First-principles data

Task: estimate the r2SCAN result for Pb3Cd3S2Te4 (space group P4mm).
Answer: ΔEf -0.45 eV atom⁻¹

Task: estimate the HSE06 result for BaHfPb2O6 (space group F-43m, cubic).
Answer: calculated lowest direct band-gap energy E_dir 4.046 eV and median optical transition energy 8.516 eV

Task: estimate the LDA+U result for KFeO6I (space group P312) (at 5 GPa) (remark: doubtful: it relaxed to a cell whose proportions differ from the given one's by over 8%).
Answer: calculated band gap 0.00 eV

Q: What does PBEsol give for Nb6MoPd (space group Pmmm, orthorhombic)?
A: The volume per atom is 16.9 Å³ per atom.

Task: estimate the MACE-MPA-0 (machine-learned potential) result for NaTiTa2O6 (space group Fm-3m, cubic).
Answer: bulk modulus 194 GPa

Q: What does PBEsol give for MgCd4S2Se3 (space group R3m)?
A: The electron band mass is 0.10 m₀.

Task: estimate the r²SCAN+rVV10 result for MoPd3Si5 (space group P3m1).
Answer: ΔEf -0.07 eV atom⁻¹

Task: estimate the CHGNet 0.3.0 (machine-learned potential) result for CaAg2 (space group Imma, orthorhombic) (-1% biaxial strain in the (001) plane).
Answer: E(ε) − E(0) 0.468 meV atom⁻¹ and average of the two in-plane principal stresses (tension taken as positive) -0.325 GPa

Q: What does rev-vdW-DF2 give for ordered NiTe0.5Se1.5 (space group Pm, monoclinic)?
A: The volume per atom is 19.1 Å³ per atom.

Q: What does r²SCAN+D3(BJ)-ATM give for C4H5N3O2 (space group P1, triclinic)?
A: The calculated band gap is 2.45 eV.

Task: estimate the r²SCAN+D3(BJ)-ATM result for C18H12ClN3O3 (space group P-1, triclinic).
Answer: volume per atom 10.0 Å³ per atom
In the lab, it shows a volume of 10.51 Å³/atom (293 K, diffraction).

Task: estimate the r2SCAN result for Ga2AlB2P5 (space group R3m) (-1% uniaxial strain along [0001]).
Answer: calculated band gap 0.96 eV

Q: What does SCAN give for AuCu3-type YPd3?
A: The volume per atom is 17.0 Å³ per atom.
Experimentally, YPd3 (Pm-3m) has a volume of 16.74 Å³/atom (diffraction).

Task: estimate the PBEsol result for Ba2BiSbO6 (space group R-3, rhombohedral) (-0.5% biaxial strain in the (0001) plane).
Answer: volume per atom 15.5 Å³ per atom
Experiment gives unstrained Ba2BiSbO6 (R-3) a volume of 15.66 Å³/atom (diffraction).

Q: What does optB88-vdW give for KB2BiO6 (space group R-3) (remark: doubtful)?
A: The hole eff. mass (directional harmonic avg.) is 3.824 m₀.

Q: What does r2SCAN give for La2GaNiO6 (space group R-3, rhombohedral)?
A: The total magnetic moment per atom is 0.10 μB/atom.